DFT results

* In3GaAlP5 (space group Cm): r²SCAN (remark: without LO-TO splitting) highest phonon wavenumber at q = 0 (without LO–TO splitting) 425 cm^-1
* In₂Mg (space group P6̄2m): r²SCAN E_f -0.04 eV per atom
* Al₅Ir₃ (space group P2/m): r2SCAN+SOC mean atomic volume 15.8 Å³/atom
* Ba₂CuIr (space group R3m), biaxially strained by +0.75% in the (0001) plane: HSE computed bandgap 0.00 eV
* Co₂STe (space group P4̄m2): PBEsol+DMFT largest persistent d-electron local moment in the paramagnet 0.230 μB, largest equal-time local magnetic moment of any d shell 1.440 μB, mass enhancement factor 1.491
* Mg₂P₄SiSn (space group I4̄): r²SCAN (remark: doubtful) m_e* 0.48 m₀
* SrAlInSnO6 (space group R3), +1% biaxial strain in the (11-20) plane: HSE computed bandgap 4.39 eV
* silica (space group I4₁/amd): rigid-ion Morse (force field) (remark: doubtful: it relaxed to a cell whose proportions differ from the given one's by over 8%) mean atomic volume 9.0 Å³/atom; vs experiment: SiO2 (P3221): volume 12.58 Å³/atom (298 K, diffraction)
* Hf2AlSi2 (space group Immm), -0.8% biaxial strain in the (010) plane: HSE03 density of states within about 0.2 eV of the Fermi energy 0.348 states/eV per atom, strain energy 1.773 meV/atom, mean in-plane stress σ_∥ (positive = tensile) -2.193 GPa
* barium platinate (space group Cmcm): GGA-PBEsol (remark: without LO-TO splitting) highest phonon wavenumber at q = 0 (without LO–TO splitting) 572 cm^-1
* Hg₄STe₃ (space group R3m): GGA-PBEsol elastic stiffness constant C44 11.89 GPa, ν_VRH 0.361, longitudinal wave speed c_L in a polycrystal 2.818 km s⁻¹, S-wave velocity of the polycrystalline material 1.315 km s⁻¹, θ_D from the mean sound velocity 138.7 K
* HfMoS₈Sn₂ (space group C2/m): GGA-PBEsol (remark: without LO-TO splitting) highest phonon wavenumber at q = 0 (without LO–TO splitting) 337 cm^-1
* O₂Sc₆Se₃Te (space group C2/m): r²SCAN E_f -1.90 eV per atom
* Ge₃Hg₄SiTe₄ (space group P3m1): PET-OMat-S (machine-learned potential) lowest optical phonon frequency at Γ (imaginary shown as negative) 36.60 cm^-1
* Al₂BiSbTe₄ (space group P2/m): r²SCAN lowest optical phonon frequency at Γ (imaginary shown as negative) -46.52 cm^-1
* 2H-niobium diselenide (space group P6₃/mmc), biaxially strained by +1.5% in the (0001) plane: GFN1-xTB (tight binding) mean atomic volume 18.2 Å³/atom; vs experiment: unstrained NbSe2 (P63/mmc): volume 21.44 Å³/atom (diffraction)
* Al₂NiSc (space group Cmcm): vdW-DF-C09 E_f -0.67 eV per atom
* K₄Li₄SeTe₃ (space group Pm): optPBE-vdW m_e* 0.26 m₀
* Sc2CaSnO6 (space group R3): GGA-PBEsol elastic stiffness constant C13 100.0 GPa, elastic stiffness constant C33 216.4 GPa, elastic stiffness constant C44 71.07 GPa, ν_VRH 0.305, longitudinal wave speed c_L in a polycrystal 7.369 km s⁻¹, S-wave velocity of the polycrystalline material 3.900 km s⁻¹
* BiF₆Sc (space group R3̄): PET-MAD-S 1.6 (machine-learned potential) E_f -3.39 eV per atom
* CSi3 (space group Pmn21): GFN1-xTB (tight binding) mean atomic volume 15.9 Å³/atom
* Al₅RhTi (space group P4/mmm): OFR2 mean atomic volume 15.8 Å³/atom
* CuPtTi₄ (space group P4/mmm): EAM (force field) (remark: without LO-TO splitting) highest phonon wavenumber at q = 0 (without LO–TO splitting) 268 cm^-1
* Mg₂ScSn (space group P4/mmm), pressure: 6 GPa: r²SCAN lowest optical phonon frequency at Γ (imaginary shown as negative) 161.7 cm^-1
* BaSrLaTaO6 (space group Cm): r²SCAN E_f -3.36 eV per atom
* Mg₅S₃Se₃Zn (space group R3): HSE computed minimum vertical band gap 3.580 eV
* CsNaP₂Zn₂ (space group P3̄m1): WC (remark: doubtful: it includes the strain energy of another functional's geometry) E_f -0.42 eV per atom
* O₅SrWZn (space group C2/c): r2SCAN+D3(BJ)-ATM lowest optical phonon frequency at Γ (imaginary shown as negative) -130.4 cm^-1, average high-frequency dielectric constant 4.460, mean long-wavelength refractive index 2.112
* AsTe3 (space group P4/mmm): PET-MAD-S 1.6 (machine-learned potential) (remark: without LO-TO splitting) highest phonon wavenumber at q = 0 (without LO–TO splitting) 158 cm^-1
* As₂Cu₂EuSr (space group P3̄m1), in the SrCaCu₂As₂ lattice: GGA-PBEsol average nearest-neighbor distance 2.651 Å, mean bond length between the Eu site and its 12 nearest neighbours 3.093 Å
* copper aluminum disulfide (space group P4₂/m): HSE computed bandgap 4.12 eV; vs experiment: CuAlS2 (chalcopyrite, I-42d): band gap 3.5 eV (direct)
* NaTl3Br4 (space group Cmmm), +3% uniaxial strain along [010], other dimensions held: MACE-MPA-0 (machine-learned potential) strain energy 3.286 meV/atom, σ_uniaxial (tensile > 0) 0.894 GPa